| compound | space group | case | theory | remark | calculated energy gap [eV] | measured |
|---|---|---|---|---|---|---|
| Cs2Ag4Cl4IBr | Pm | uniaxial [001] strain of -2.4% | r²SCAN | - | 2.60 | - |
| KMgSb | P4/nmm | -4.5% (001) biaxial strain, out-of-plane dimension fixed | LDA | - | 1.39 | - |
| ZrSe2 | P-3m1 | - | HSEsol | doubtful: the step to a band edge, which was taken from another method's bands, may not hold here | 0.57 | band gap = 1.2 eV (1T) |
| CaCu2PbSe4 | I-4 | - | GGA-PBEsol | - | 0.00 | - |
| ScSbSe2Te | - | two-dimensional (2D) nanosheet, biaxial strain ε_∥ = +0.5% | HSEsol | - | 1.52 | - |
| Sr2ZrTiO6 | I4/m | - | PBE0 | - | 5.01 | - |
| Ba3TaHf2O9 | P4/mmm | - | r²SCAN | - | 0.00 | - |
| AlN | - | biaxially strained by -1% in the (0001) plane | HSE | - | 5.59 | unstrained AlN (2H wurtzite, P63mc): band gap = 6.3 eV (direct) |
| CdI2 | - | two-dimensional (2D) nanosheet | HSE | - | 3.49 | - |
| TiO2 | P3_221 | - | PBEsol0 | - | 5.78 | TiO2 (anatase, I41/amd): band gap = 3.2 eV (bulk value) |
| K4AgAuBi2 | C2/m | biaxially strained by -0.5% in the (100) plane | GGA-PBE | - | 0.86 | - |
| Mg4S2SeTe | P3m1 | - | GGA-PBE | - | 1.33 | - |
| AlIn3As4 | Cm | - | HSE06@PBE | - | 0.77 | - |
| Sr6Ru2ZnO12 | C2/m | +1.5% biaxial strain in the (001) plane | GGA-PBE | - | 0.00 | - |
| CrSi | P2_13 | uniaxial [111] strain of +0.5% | GGA-PBEsol | - | 0.00 | unstrained CrSi (P213): band gap = 0 eV (metallic, no gap) |
| Ge7Si3 | R3m | - | HSEsol | - | 0.94 | - |
| KBiZr2O6 | Pmm2 | at a pressure of 7.5 GPa | HSE06@PBE | - | 5.12 | - |
| Pd5Cu2 | C2/m | +3.6% shear strain between [100] and [010] | GGA-PBE | - | 0.00 | - |
| AuI | P42/ncm | +1.5% biaxial strain in the (001) plane | SCAN | - | 1.52 | - |
| CaZrMoO6 | P312 | - | LDA | - | 2.62 | - |
| Sr2SnTiO6 | Pmm2 | - | GGA-PBE | - | 2.37 | - |
| w-BN | P63mc | - | GGA-PBE | - | 5.22 | BN (h-BN, P63/mmc): band gap = 5.97 eV (approximate) |
| MgZn5S6 | P3m1 | - | PBE0 | - | 4.02 | - |
| 1T-HfSe2 | P-3m1 | - | optB88-vdW | - | 0.58 | band gap = 1.31 eV (20 K, transmittance and thermoreflectance) |
| MoRuN | I-4m2 | at a pressure of 4 GPa | r²SCAN | - | 0.00 | - |
| CrI3 | - | two-dimensional (2D) nanosheet | LDA | - | 1.12 | - |
| HfSi2Ge3 | Cm | - | GGA-PBEsol | - | 0.00 | - |
| CrZr4NbN6 | P-3m1 | - | GGA-PBEsol | - | 0.00 | - |
| BaSrO20 | P422 | uniaxial [110] strain of +2% | LDA | - | 0.00 | - |
| GeSi11 | Pmm2 | uniaxial [010] strain of +3% | HSE | - | 0.84 | - |
| La2Ti2O7 | Cmc2_1 | biaxially strained by +3% in the (001) plane | r²SCAN | - | 2.95 | unstrained La2Ti2O7 (monoclinic perovskite, P21): band gap = 3.8 eV |
| Sc2InGaO6 | P-6m2 | - | GGA-PBEsol | - | 2.33 | - |